How well do first-principles methods describe Yb2Mn2O7 (Fd-3m)?

### Net moment
| source | value | notes |
|---|---|---|
| r²SCAN+U | 0.727 μB/atom | calculated |
| expt. | 0.8364 μB | saturation moment per atom, powder, SQUID saturation magnetisation at 5 K |